Formula & Symmetry & System & Method & Result & observed \\
\hline
1T-SnSSe & - & isolated sheet, 1 monolayer & PBE+D3 & theoretical bandgap energy 0.93 eV & SnSSe (alloy, P-3m1): band gap 1.59 eV (nanostructure, diffuse reflectance) \\
MoTe₂ & - & neutral Te on the Mo site in a sheet, 36-atom supercell & GGA-PBEsol & theoretical largest gap near E_F 0.346 eV; theoretical E_LUMO − E_HOMO 0.100 eV & - \\
Nb₂CN & Pm, no. 6 & - & r²SCAN & unit-cell parameter a 6.295 Å; b-axis lattice constant 3.150 Å; cell length c 8.925 Å & - \\
TlAlBr₄ & C2/m, no. 12 & - & rev-vdW-DF2 & theoretical bandgap energy 2.47 eV & - \\